| Formula | Symmetry | System | Method | Remark | Result | experiment |
|---|---|---|---|---|---|---|
| BaSr2Tl3Sn3H3 | R3 | - | MS0 | - | theoretical band gap 0.00 eV | - |
| α-As2Te3 | C2/m | +2% biaxial strain in the (001) plane | DD-r²SCANH | - | theoretical band gap 0.54 eV | unstrained As2Te3 (alpha, monoclinic, C2/m): band gap 0.46 eV |
| Sn2Pb3SeTe4 | R-3m | +1.6% biaxial strain in the (11-20) plane, other dimensions held | hybrid DFT (HSE06) | without LO-TO splitting | top optical phonon 133 cm⁻¹ | - |
| Mg2CdS2Se | R3m | at 8 GPa | hybrid DFT (HSE06) | - | theoretical smallest direct gap 2.836 eV | - |
| hcp Au | P63/mmc | - | r²SCAN+SOC | doubtful: it includes the strain energy of another functional's geometry | energy relative to the fcc structure 2.87 meV/atom | - |
| MgPt4PdSb | P4/mmm | - | DFT (PBEsol) | - | volume 16.6 Å³ per atom | - |
| SnVZr | P4/nmm | - | DFT-LDA | without LO-TO splitting | top optical phonon 303 cm⁻¹ | - |
| ordered In0.5Al0.25Ga0.25S | C2 | - | DFT (PBEsol) | - | mean distance from Al to its 4 nearest neighbours 2.273 Å; mean distance from Ga to its 4 nearest neighbours 2.295 Å | - |
| Zr3S5Te | P3m1 | at 6 GPa | r²SCAN+D3(BJ) | - | volume 21.3 Å³ per atom | - |
| Sb3GaS4Te2 | Cm | - | PET-OMAD-S+D3(BJ) (machine-learned potential) | doubtful: this method may have relaxed the cell to another structure than the given one | volume 23.2 Å³ per atom | - |
| SrBiSbSnO6 | R3 | - | DFT-LDA | doubtful: it includes the strain energy of another functional's geometry | energy of formation -2.00 eV per atom | - |
| AlScCs2Te4 | C2 | - | r²SCAN+D3(BJ)-ATM | - | static permittivity 7.5 | - |
| B4N2PAs | R3m | +2.4% uniaxial strain along [11-20], other dimensions held | DFT (PBEsol) | - | density of states within about 0.2 eV of the Fermi level 0.033 states/eV per atom; energy relative to the unstrained cell 5.246 meV/atom; uniaxial stress, positive in tension 7.587 GPa | - |
| InPd6Ti | P4/mmm | - | hybrid DFT (HSE06) | doubtful: it includes the strain energy of another functional's geometry | energy of formation -0.74 eV per atom | - |
| CIN | R3m | at 2 GPa | HSE06+D3 | - | theoretical band gap 5.43 eV | - |
| NbHfBN | R3m | - | DFT (r2SCAN) | - | density of states within about 0.2 eV of the Fermi level 0.353 states/eV per atom; mean Fermi velocity 5.822 10⁵ m/s; Drude plasma energy (mean over directions) 5.474 eV; Drude plasma energy (in the basal plane) 5.594 eV; Drude plasma energy (along c) 5.226 eV; resistivity times mean free path, ρλ (mean over directions) 10.29 10⁻¹⁶ Ω m² | - |
| Mg6TiO8 | Fm-3m | +0.75% uniaxial strain along [001] | rigid-ion Morse (force field) | without LO-TO splitting | top optical phonon 779 cm⁻¹ | - |
| YZrCo3Al | R3m | - | vdW-DF-cx | - | density of states within about 0.4 eV of the Fermi level 1.015 states/eV per atom; energy of mixing from Zr2Co3Al and Y2Co3Al in the R-3m structure 28.10 meV/atom | - |
| Cs2HgSiSe4 | I-4 | on the lattice of Cs2HgGeSe4 | hybrid DFT (HSE06) | - | mean distance to the nearest neighbour 2.703 Å; mean distance from the Si site to its 4 nearest neighbours 2.295 Å | - |
| ZrLi2RbKTe4 | P2 | - | SevenNet-l3i5 (machine-learned potential) | without LO-TO splitting | top optical phonon 334 cm⁻¹ | - |
| NbZr5 | C2/m | - | MACE-MPA-0 (machine-learned potential) | without LO-TO splitting | top optical phonon 136 cm⁻¹ | - |
| SnMo2P | Pmn2_1 | on the lattice of Mo2AsP | DFT (PBEsol) | - | density of states within about 0.2 eV of the Fermi level 0.538 states/eV per atom | - |
| Al2GaAs3 | P3m1 | +1% biaxial strain in the (10-10) plane | DFT (PBEsol) | - | theoretical smallest direct gap 0.922 eV | - |
| Sn2ZnLaSi | I4mm | on the lattice of LaZnAl2Si | r²SCAN-L | - | density of states within about 0.2 eV of the Fermi level 0.433 states/eV per atom | - |